Simulation summary

With optB88-vdW, we obtain for monoclinic In$_2$ScYN$_4$ [Cm] (remark: doubtful) a harmonic mean of the directional hole effective masses of 0.582 m_0.

With DFT-PBEsol, we obtain for tetragonal InAg$_3$ [I4/mmm] (pressure: 6 GPa) a lattice parameter a of 4.070 angstrom, a cell parameter along the c axis of 8.137 angstrom, a density ρ of 10.80 g/cm^3, a mean nearest-neighbour distance of 2.877 angstrom and a mean Ag-site bond distance (CN = 12) of 2.877 angstrom.

Calculations on rhombohedral Cu$_2$Ni$_2$Ir [R$\bar{3}$m] with DFT-PBEsol yield an E$_{form}$ of 0.04 eV/atom.

Calculations on tetragonal Ni$_5$MnCoFe$_7$ [P4mm] with MACE-MPA-0 (machine-learned potential) yield a cell volume per atom of 11.4 Å³ per atom.

Calculations on monoclinic CoRu [Pm] (+1.5% biaxial (001) strain at constant perpendicular cell length) with DFT-PBEsol yield a magnetic moment per atom of 0.46 Bohr magnetons per atom.

With PET-OMat-S (machine-learned potential), we obtain for Na2CoRuO4 [C2/m] (+1.6% biaxial strain in the (100) plane) a strain energy per atom of 3.356 meV per atom and an average in-plane stress (tensile positive) of 2.962 GPa.

Calculations on cubic Co$_4$NbW [F$\bar{4}$3m] with MACE-MPA-0 (machine-learned potential) yield an E$_{form}$ of -0.06 eV/atom.

Calculations on tetragonal Ti$_2$SnSr$_3$O$_9$ [P4/mmm] with DFT-PBE (remark: doubtful) yield a harmonic mean of the directional hole effective masses of 1.126 m_0.

Calculations on trigonal TiSi$_2$C$_2$Sn [P3m1] with vdW-DF yield a theoretical VBM–CBM gap of 0.00 eV.

Calculations on rhombohedral Ni$_2$CoTeO$_6$ [R3] (+4.5% [11$\bar{2}$0]/[0001] shear strain) with DFT-PBEsol (remark: doubtful) yield a density of states within about 0.2 eV of the Fermi energy of 0.574 states/eV per atom and a near-E$_F$ spin polarization of -97.76 %.

Calculations on clinopyroxene MgGeO3 [C2/c] (+2.4% uniaxial strain along [001]) with DFT-r2SCAN yield an effective mass of electrons of 0.37 m_0.

With rev-vdW-DF2, we obtain for trigonal ScGe$_2$SbS$_5$ [P3m1] ((0001) biaxial strain, ε = +2%) a strain energy per atom of 6.006 meV per atom and an average in-plane stress (tensile positive) of 2.286 GPa.

With DFT-PBE, we obtain for orthorhombic ordered Hf$_{0.75}$Ti$_{0.25}$C [Pmmm] ((001) biaxial strain, ε = -2%) a theoretical VBM–CBM gap of 0.00 eV.

Calculations on rhombohedral SnMnS$_3$ [R3] with DFT-r2SCAN (remark: doubtful: it includes the strain energy of another functional's geometry) yield an E$_{form}$ of -0.62 eV/atom.

With MS2, we obtain for Ga2Al2N3P [Pm] (remark: doubtful: it includes the strain energy of another functional's geometry) an E$_{form}$ of -0.65 eV/atom.

With DFT-PBEsol, we obtain for tetragonal PdK$_2$Br$_4$ [P4/mmm] (remark: doubtful) a harmonic mean of the directional hole effective masses of 3.373 m_0.

Calculations on Au [Fm-3m] (at 4 GPa) with DFT-PBE yield a cell volume per atom of 17.4 Å³ per atom. Experimentally, Au (Fm-3m) at ambient pressure has a volume of 16.96 Å³/atom (diffraction).

With PET-OMat-S+D3(BJ) (machine-learned potential), we obtain for rhombohedral ordered GaSe$_{0.5}$S$_{0.5}$ [R3m] (pressure: 1.5 GPa) a cell volume per atom of 21.9 Å³ per atom.

Calculations on cubic CoTi [Pm$\bar{3}$m] (pressure: 4 GPa) with DFT-PBEsol yield a cell volume per atom of 12.4 Å³ per atom.

Calculations on AlGaN2 [P3m1] with DFT-PBEsol yield a cell volume per atom of 10.9 Å³ per atom.

With MACE-MPA-0 (machine-learned potential), we obtain for PbSi4Ge5 [R3m] a cell volume per atom of 23.5 Å³ per atom.

With DFT-PBEsol, we obtain for orthorhombic Ta$_2$O$_5$ [Pbam] a frequency of the lowest Γ-point optical mode (negative values denote imaginary frequencies) of 51.56 cm^-1, a one-third of the trace of the high-frequency dielectric tensor of 3.998 and a polarization-averaged long-wavelength refractive index of 1.999. Measurements on Ta2O5 (phase not stated) find an electronic permittivity of 4.84 (refractive index squared) and a refractive index of 2.24 (single crystal, at 514.5 nm).

Calculations on orthorhombic ordered AlAs$_{0.75}$Sb$_{0.25}$ [Pmm2] (-2.4% biaxial (100) strain at constant perpendicular cell length) with PET-MAD-S 1.6 (machine-learned potential) (remark: without LO-TO splitting) yield a highest Γ-point phonon frequency of 391 cm^-1.

With SevenNet-0 (machine-learned potential), we obtain for tetragonal Sn$_5$CuNi$_4$ [P4/m] (remark: without LO-TO splitting) a highest Γ-point phonon frequency of 139 cm^-1.